DFT results

| crystal | space group | case | experiment | functional | V/N [Å³/atom] |
|---|---|---|---|---|---|
| Zr2TiN3 | P21/m | -2% biaxial strain in the (010) plane | - | DFT (PBEsol) | 10.7 |
| Pd2Fe3 | R-3m | - | - | MACE-MPA-0 (machine-learned potential) | 13.8 |
| hexagonal BeSiZr | P6₃/mmc, #194 | under biaxial strain of +0.75% in the (101̄0) plane | - | revTPSS | 14.5 |
| MnTe | F-43m | at 3 GPa | MnTe (P63/mmc) at ambient pressure: volume = 24.89 Å³/atom (diffraction) | r2SCAN meta-GGA | 30.5 |
| hexagonal ordered Ba₀.₅Sr₀.₅Au₅ | P6/mmm, #191 | uniaxial [0001] strain of -0.8% | - | DFT (PBEsol) | 21.0 |
| trigonal P₄V₃W | P3̄m1, #164 | - | - | DFT (PBEsol) | 13.3 |
| monoclinic Ge₄Ni₂PdPt | Pm, #6 | uniaxial [010] strain of -2.25% | - | DFT (PBEsol) | 14.5 |
| In5N2As3 | R3m | +0.8% uniaxial strain along [0001] | - | r2SCAN meta-GGA | 23.0 |